SevenNet-0 (machine-learned potential) predicts that hexagonal MgZnNF in P-6m2 ((0001) biaxial strain, ε = -3%) (remark: without LO-TO splitting) has an ω_max(Γ) of 482 cm-1.
GFN1-xTB (tight binding) predicts that zinc-blende BP (uniaxial [111] strain of +1.5%) (remark: without LO-TO splitting) has an ω_max(Γ) of 779 cm-1. In the lab, unstrained BP (zinc blende, F-43m) shows a highest zone-centre phonon of 794 cm⁻¹ (300 K, Raman scattering).
r2SCAN meta-GGA gives hexagonal SbTaP2Cl2 in P-6m2 a mean density of states in a window of roughly ±0.2 eV centred on EF of 0.563 states/eV per atom.
DFT (PBEsol) gives monoclinic TiSiO4 in P2 a cell length a of 5.824 angstrom, a cell parameter along the b axis of 5.331 angstrom, a lattice parameter c of 9.243 angstrom, a ρ_calc of 2.429 g/cm³, a ⟨dNN⟩ of 1.676 angstrom and a lattice angle β of the conventional cell of 90.03 °.
DFT (PBEsol) gives monoclinic Pb2SiSe4 in P21/c ((001) biaxial strain, ε = +0.75%) a calculated E_gap of 1.50 eV.
PET-OMAD-S (machine-learned potential) predicts that rhombohedral W2Si3C5 in R3m (uniaxial [0001] strain of +2%) has a strain-induced change in total energy of 5.666 meV atom⁻¹ and a uniaxial stress σ (positive in tension) of 8.058 GPa.
PET-OMat-S (machine-learned potential) gives antifluorite Ca2Ge ((001) biaxial strain, ε = +1.5%) a cell volume per atom of 32.0 Å3/atom. In the lab, unstrained Ca2Ge (P63mc) shows a volume of 31.39 Å³/atom (diffraction).
r2SCAN meta-GGA gives monoclinic Hf5NbC6 in C2/m (+2% equibiaxial strain in (001), other strain components zero) a mean density of states in a window of roughly ±0.4 eV centred on EF of 0.165 states/eV per atom and a mean biaxial stress (tension positive) of 12.12 GPa.
r2SCAN meta-GGA gives trigonal CaMg2Bi2 in P-3m1 an elastic stiffness c33 of 68.44 GPa, an elastic stiffness c44 of 27.11 GPa, a Hill-averaged Poisson ratio of 0.226, a polycrystalline longitudinal sound velocity of 3.636 km s⁻¹, a polycrystalline shear wave velocity of 2.164 km s⁻¹ and a Debye characteristic temperature from elastic data of 229.5 K.
optB88-vdW predicts that hexagonal WMoS2Se2 in P-6m2 (P = 4 GPa) has a cell volume per atom of 18.6 Å3/atom.
r2SCAN meta-GGA predicts that RbKNb2O6 in P4/mmm (+0.8% uniaxial strain along [001]) has a CBM effective mass of 0.42 m₀.
DFT (PBE) gives trigonal YScInN3 in P3m1 (+3.6% shear, axes [11-20] and [0001]) a lowest zone-centre optic mode frequency (negative when imaginary) of 89.64 cm-1.
rev-vdW-DF2 gives hexagonal PbSe in P63/mmc an incompressibility of 48 GPa. Experiment gives PbSe (Fm-3m) a bulk modulus of 48.5 GPa.
PET-MAD-S 1.6 (machine-learned potential) predicts that orthorhombic Al3P2As in Imm2 has a modulus of rigidity (Hill average) of 45.00 GPa, a VRH Young's modulus of 112.5 GPa, a Hill-averaged Poisson ratio of 0.250, a Vickers hardness predicted by an empirical model of 6.794 GPa, a polycrystalline longitudinal sound velocity of 6.908 km s⁻¹ and a polycrystalline shear wave velocity of 3.986 km s⁻¹.
DFT (PBEsol) gives K4Cl3Br in R-3m (+1% biaxial strain in the (0001) plane) a total (electronic + ionic) dielectric constant of 5.4.
r2SCAN meta-GGA predicts that trigonal CaMn2Sb2 in P-3m1 (P = 6 GPa) has a total magnetic moment per atom of 0.00 μ_B/atom.